{"compound": "C4H5N", "space_group": "Pnma", "method": "r2SCAN+rVV10", "electron mass (along b) [m_e]": 0.87, "electron mass (along c) [m_e]": 1.8, "electron mass (along a) [m_e]": 3.0}
{"compound": "Mg12In5Bi2", "space_group": "C2/m", "method": "r2SCAN meta-GGA", "resistivity times mean free path along worst axis [×10⁻¹⁶ Ω m²]": 24.2}
{"compound": "H14B12O12", "space_group": "P2_1/c", "method": "r2SCAN+rVV10", "energy above hull [meV/atom]": 251, "cohesive energy [eV/atom]": 4.88, "density [g/cm³]": 2.04}
{"compound": "BaB2O3(OH)2", "space_group": "P2/c", "method": "r2SCAN meta-GGA", "gap slope with pressure [meV/GPa]": 69.9, "calculated gap slope with log volume [eV]": -6.40, "calculated least direct gap slope with log volume [eV]": -6.40, "hydrostatic bulk modulus [GPa]": 91.6}
{"compound": "CsScVI6", "space_group": "P312", "method": "r2SCAN+U+rVV10", "energy above hull [meV/atom]": 65, "density [g/cm³]": 4.05, "formation energy with spin-orbit coupling [eV/atom]": -1.237}
{"compound": "La12Ir6Sn", "space_group": "Im-3", "method": "r2SCAN meta-GGA", "volume [Å³/atom]": 29.9}
{"compound": "Sr5Au2In", "space_group": "I4/mcm", "method": "r2SCAN meta-GGA", "electrons outside the atoms per formula unit": 0.02}
{"compound": "Ba2ScAu3Sb4", "space_group": "P-4m2", "method": "r2SCAN+rVV10", "remark": "metallic, and in good metals electrons carry most of the heat", "bulk over shear modulus": 3.17, "longitudinal sound speed [km/s]": 3.28, "transverse sound speed [km/s]": 1.55, "mean sound speed [km/s]": 1.74, "Debye temperature [K]": 172, "minimum lattice thermal conductivity [W/(m K)]": 0.39}
{"compound": "CsSmGeS4", "space_group": "P2_12_12_1", "method": "r2SCAN+rVV10", "quadrupole coupling size (Ge) [MHz]": 13.9, "highest NQR line (Ge) [MHz]": 2.22}
{"compound": "SrPtAl", "space_group": "P213", "method": "r2SCAN meta-GGA", "calculated band gap [eV]": 0.00}
{"compound": "K3As (tripotassium arsenide)", "space_group": "P6_3/mmc", "experiment": "formation enthalpy -186.2 kJ/mol (298 K)", "method": "r2SCAN+rVV10", "formation energy [eV/atom]": -0.47}
{"compound": "CaPdPb", "space_group": "P-62m", "experiment": "volume 23.00 Å³/atom (diffraction)", "method": "r2SCAN meta-GGA", "volume [Å³/atom]": 23.2}
{"compound": "La2Mg4NiIr", "space_group": "Amm2", "method": "r2SCAN meta-GGA", "volume [Å³/atom]": 22.6}
{"compound": "Tl8HfMo6O24", "space_group": "C2/m", "method": "HSE06 hybrid DFT", "calculated band gap [eV]": 4.41}
{"compound": "TiTa3B8", "space_group": "P6/mmm", "method": "r2SCAN meta-GGA", "permittivity at 633 nm (ε1)": -11, "permittivity at 633 nm (ε2)": 19}
{"compound": "Cs2CaCdAs2", "space_group": "P-4m2", "method": "r2SCAN+rVV10 shifted to the HSE06 gap", "refractive index at long wavelengths": 2.69, "electronic permittivity": 7.26, "refractive index at 589 nm": 3.17, "birefringence at long wavelengths": 0.090, "birefringence at 589 nm": 0.075, "onset of direct absorption at 1 per μm [eV]": 1.58}